According to PBEsol, BaCa3O4 [P4/mmm] has a theoretical direct band gap of 1.725 eV.
At the r2SCAN level, Pd<sub>2</sub>Te [P6<sub>3</sub>/mmc] shows a theoretical band gap E<sub>g</sub> of 0.00 eV.
According to r²SCAN+SOC, SrCa<sub>2</sub>Au [P4mm] has an E<sub>form</sub> of -0.42 eV atom⁻¹.
According to PBEsol, TiPt<sub>3</sub>In<sub>2</sub> [P4/mmm] has an elastic stiffness constant C<sub>33</sub> of 189.9 GPa, an elastic stiffness constant C<sub>44</sub> of 53.63 GPa, a Drude plasma energy ħω_p averaged over directions of 4.107 eV, an in-plane Drude plasma frequency of 4.800 eV, a Drude ħω_p (c-axis component) of 2.130 eV and a ρ × λ (directional average) of 17.28 10⁻¹⁶ Ω m².
According to PBEsol, Ti<sub>6</sub>SnTe<sub>2</sub> [P-62m] (remark: without LO-TO splitting) has a maximum zone-center phonon frequency (no LO-TO splitting) of 302 cm^-1.
At the HSE06 level, Hf<sub>3</sub>Ti<sub>3</sub>In<sub>2</sub> [C222] shows a theoretical band gap E<sub>g</sub> of 0.00 eV.
At the optB86b-vdW level, Na3Ag2AuC6 [C2/m] shows an E<sub>form</sub> of 0.35 eV atom⁻¹.
At the r2SCAN level, Ga<sub>5</sub>Al<sub>3</sub>N<sub>6</sub>As<sub>2</sub> [P3m1] shows a K<sub>0</sub> of 141 GPa.
According to AM05, TaNbPt<sub>2</sub> [C2/m] (remark: doubtful: it includes the strain energy of another functional's geometry) has an E<sub>form</sub> of -0.64 eV atom⁻¹.
At the r2SCAN level, BaMgPH [P63mc] (-1% biaxial strain in the (0001) plane) (remark: without LO-TO splitting) shows a maximum zone-center phonon frequency (no LO-TO splitting) of 1193 cm^-1.
At the PBEsol level, CdZrPbO<sub>5</sub> [P-1] shows an atomic volume of 13.8 A^3/atom.
At the PBEsol level, CaZn<sub>2</sub>WO<sub>6</sub> [R3] shows a K<sub>0</sub> of 137 GPa.
At the optB88-vdW level, 4H-Ag [P6<sub>3</sub>/mmc] (ε<sub>biax</sub> = +1% in the (0001) plane) (remark: doubtful) shows an E(ε) − E(0) of 2.048 meV atom⁻¹.
According to r²SCAN+SOC, Ba2CuAu [R3m] has an atomic volume of 38.2 A^3/atom.
At the PET-OMat-S (machine-learned potential) level, RbGaGeBr<sub>6</sub> [P312] shows an atomic volume of 37.1 A^3/atom.
According to PBEsol, Li<sub>2</sub>In [I4/mmm] has an atomic volume of 17.8 A^3/atom.
According to HSE06, Au<sub>2</sub>Zn<sub>3</sub> [P-3m1] has an E<sub>form</sub> of -0.22 eV atom⁻¹.
According to r2SCAN, trigonal silver fulminate (AgNCO) [R-3] (under an applied pressure of 8 GPa) has an atomic volume of 13.4 A^3/atom. When AgNCO (R-3) at ambient pressure is measured, the volume is 16.27 Å³/atom (diffraction).
According to N12-SX, Na<sub>2</sub>ZnSnS<sub>4</sub> [I-42m] has a theoretical band gap E<sub>g</sub> of 2.73 eV. In experiments on Na2ZnSnS4 (tetragonal, I-4), the band gap is 3.1 eV.
At the PBEsol level, ZrV<sub>5</sub>C<sub>6</sub> [P4/mmm] (remark: without LO-TO splitting) shows a maximum zone-center phonon frequency (no LO-TO splitting) of 734 cm^-1.
At the r2SCAN level, RbPS2 [Cc] shows a maximum zone-centre vibrational frequency of the computational cell of 576.1 cm^-1.
At the r2SCAN level, Ga<sub>2</sub>Al<sub>2</sub>N<sub>3</sub>P [Cmm2] shows a K<sub>0</sub> of 158 GPa.
According to r²SCAN+D4, Rb2LuInI6 [Fm-3m] has a CBM effective mass of 0.36 m_e.
According to r2SCAN, Au<sub>2</sub>CdSiTe<sub>4</sub> [I-42m] has a lowest optical phonon frequency at Γ (imaginary shown as negative) of 10.97 cm^-1.